Calculated properties

HSE06 gives K2AgAuSe2 (P-6m2, No. 187) a modulus of rigidity (Hill average) of 15.09 GPa, an aggregate Young's modulus Y (VRH) of 39.11 GPa, a C11 of 80.79 GPa, a C12 of 49.88 GPa, a C13 of 11.04 GPa and a C33 of 32.59 GPa. optPBE-vdW gives BaCoBi2 (Cmcm) an electronic DOS in a window of about ±0.2 eV centered on the Fermi energy of 0.665 states/eV per atom, a spin polarization near the Fermi level of -8.96 % and a largest atomic spin magnetic moment of 0.357 μB. r²SCAN predicts that PtTe (P42/m) has a volume per atom of 24.1 Å3/atom. Measurements on PtTe (P63/mmc) find a volume of 19.93 Å³/atom (diffraction). r²SCAN gives Sc4ZrS (C2/c, No. 15) an electronic DOS in a window of about ±0.4 eV centered on the Fermi energy of 0.959 states/eV per atom. SevenNet-0 (machine-learned potential) predicts that alpha-PbO2-type germania ((010) biaxial strain, ε = -2%) has a strain energy E_s of 9.635 meV/atom and a half-trace of the in-plane stress tensor (compression negative) of -8.255 GPa. PET-OMat-S (machine-learned potential) gives Ga9SnBi2 (P4/mmm) (remark: doubtful: it relaxed to a cell whose proportions differ from the given one's by over 8%) a bulk modulus of 42 GPa. PBEsol+DMFT gives YPt2Ni (P4/mmm, No. 123) a largest long-lived d-shell local moment in the paramagnetic state of 0.352 μB, a largest instantaneous d-shell moment m_inst of 1.009 μB and a m*/m_band of 1.827. r²SCAN gives BaAg4Sn (F-43m, No. 216) a volume per atom of 22.7 Å3/atom. r²SCAN predicts that Ta5Cr2 (R-3m, No. 166) ((0001) biaxial strain, ε = +1.5%) has a volume per atom of 16.4 Å3/atom. HSE06 predicts that PbHf2ZrO7 (P21/m, No. 11) has a formation energy from the elements of -3.21 eV per atom. HSE06@PBE gives potassium hexafluorostannate(IV) (Fm-3m, No. 225) a theoretical E_gap of 7.93 eV. DD-RSH-CAM predicts that fergusonite yttrium niobate (C2/c, No. 15) ((010) biaxial strain, ε = -2.25%) has a theoretical E_g^dir of 6.588 eV. In the lab, unstrained YNbO4 (C2/c) shows an optical gap of 4.4 eV (luminescence excitation spectrum). HSE06 predicts that InAlNSb (P3m1, No. 156) has a theoretical E_gap of 0.00 eV. HSE06 gives CdTeMoO6 (P-421m) (+3% uniaxial strain along [110], other dimensions held) a theoretical E_gap of 4.34 eV. Experiment gives unstrained CdTeMoO6 (tetragonal, P-421m) a band gap of 3.59 eV. HSE06 gives ZrPb (Cmcm, No. 63) a volume per atom of 24.5 Å3/atom. GGA-PBEsol gives Al3B4N6As (R3m, No. 160) ((0001) biaxial strain, ε = +0.8%) a R at 589 nm of 10.75 %, a refractive index at 589 nm of 1.956, an optical constant k at λ = 589 nm of 0.166, a refractive index at 193 nm of 2.772 and an optical constant k at λ = 193 nm of 1.188.